First-principles data

Within DFT-PBE, hcp Ni (space group No. 194) is found to have a density of states within about 0.2 eV of the Fermi level of 2.062 states/eV per atom, a spin polarisation near the Fermi level of -83.33 % and a largest spin moment on one atom of 0.691 μB. In the lab, Ni (Fm-3m) shows an ordered moment of 0.6 μB (for Ni, reduced to saturation at 0 K).
Within DFT (LDA), TaWSi4 (space group No. 65) ([001] axis strained by -2.25%, remaining dimensions unchanged) is found to have a density of states within about 0.2 eV of the Fermi level of 0.238 states/eV per atom.
Within DFT (LDA), LiAg2 (space group No. 189) (remark: doubtful: the k-mesh, or the interpolation on it, may be too coarse) is found to have a density of states within about 0.2 eV of the Fermi level of 0.248 states/eV per atom.
Ag2InSn (space group No. 187) ([0001] axis strained by +1.5%, remaining dimensions unchanged) was studied in DFT-PBEsol, where its density of states within about 0.2 eV of the Fermi level equals 0.393 states/eV per atom.